Simulation summary

| compound | symmetry | measured | theory | result |
|---|---|---|---|---|
| Lu3SeS2 | No. 164 | - | isotropic Eliashberg theory in PBEsol | superconducting T_c within the isotropic approximation to Eliashberg theory 3.4 K |
| CsHgI3 | C2/m | - | r2SCAN+rVV10 | atomic volume 45.4 Å³/atom |
| double perovskite Ba2CaIrO6 | - | volume = 14.63 Å³/atom (298 K, diffraction) | r2SCAN | atomic volume 14.7 Å³/atom |
| RbLiCdSe2 | I-4m2 | - | Boltzmann equation in r2SCAN | max/min LTC anisotropy at 300 K (DFT-r2SCAN + BTE) 2.04; 300 K lattice thermal conductivity (LTC) in the lowest-κ direction from r2SCAN Boltzmann transport calculations 0.67 W/m·K; mode-averaged phonon linewidth normalized by frequency at 300 K with the r2SCAN meta-GGA 5.3 %; lattice thermal conductivity (κ_xx + κ_yy + κ_zz)/3 at 300 K (r2SCAN, BTE) 1.13 W/m·K |
| 4H-BaMnO3 | - | - | r2SCAN+U | shear modulus μ 83 GPa; Young's modulus 206 GPa |
| BiAuSe | Pca21 | - | HSE06 | calculated band gap E_g 0.44 eV |
| perovskite GdVO3 | - | - | r2SCAN, quasi-harmonic to first order | mean linear thermal expansion coefficient at 300 K from r2SCAN 4.2 ppm/K; r²SCAN mean coefficient of linear thermal expansion (CLTE) between 300 and 1000 K 4.3 ppm/K; average Grüneisen parameter at 300 K (r2SCAN) 0.80; constant-volume thermal pressure coefficient at 300 K from the r2SCAN functional 2.32 MPa/K |
| Sr3SiO5 | P4/ncc | - | r2SCAN | bulk modulus 63 GPa |
| Rb3Ta(O2)4 | No. 121 | - | r2SCAN | net magnetization 0.00 μ_B/atom |
| zincblende CdS (100) surface | - | - | r2SCAN+rVV10 | surface energy 0.74 J m-2 |
| CuZn3Te4 | No. 215 | - | r2SCAN+rVV10 | D_calc 5.90 g/cm³; ΔE vs. competing phases 38 meV/atom; E_coh per atom 2.78 eV/atom; N(E_F) 0.40 per eV per atom |
| LaIn5 | No. 71 | - | r2SCAN, with independent particles | film k at 248 nm 2.46; thin-film refractive index (n) at λ = 248 nm 0.87 |